Computed values

TlLaC2O6 (#15), (10-1) face; r2SCAN+rVV10 (remark: perhaps lowered by a distortion); surface energy: 0.44 J/m²
Ca6HfO8 (Fm-3m), neutral O vacancy; r²SCAN; change of the net moment by a vacancy: 0.00 μB
BaGe4O9 (#150), B substituting for Ge; r2SCAN, against HSE06's band edges; defect's donor level, below the conduction-band bottom: 3.54 eV
SnCu2BaSe4 (#40); the study of doping limits (r2SCAN+rVV10, against HSE06's band edges); n-type doping limit below the conduction-band bottom: 0.51 eV; p-type doping limit above the valence-band top: 0.20 eV; higher doping limit: 0.51 eV
Pt3Se4 (#166); r2SCAN+D4; density: 10.63 g/cm³; energy above competing phases: 26 meV/atom; states at Fermi level: 0.31 per eV per atom
BaMnGaF7 (C2/c); r²SCAN; bulk modulus: 71 GPa
CoFe4B2P (#140); r²SCAN; net magnetic moment: 1.17 μB per atom [observed: CoFe4B2P (alloy, tetragonal Cr5B3 type, I4/mcm): saturation moment per atom 0.8387 μB (5 K, SQUID magnetometry)]
CuNiMg4 (#180); r²SCAN; shear modulus: 33 GPa; Young's modulus: 85 GPa
In7AlSb8 (F-43m); HSE06; computed band gap: 0.59 eV
PbAs2O6 (#162); an optimally tuned hybrid with spin-orbit coupling; computed band gap: 4.33 eV
Fe4ScP2 (#136); r²SCAN; largest atomic moment: 2.61 μB; magnetisation: 1.27 T; size of the spin polarisation at Fermi level: 44 %; lead of parallel spins over the best other order: 37 meV per magnetic atom
Ta4SiC2 (#63), dilute-limit As incorporation; r²SCAN; heat of solution of As: 0.46 eV; heat of solution of As at saturation: 0.94 eV; change of volume by one atom of As: 1.9 Å³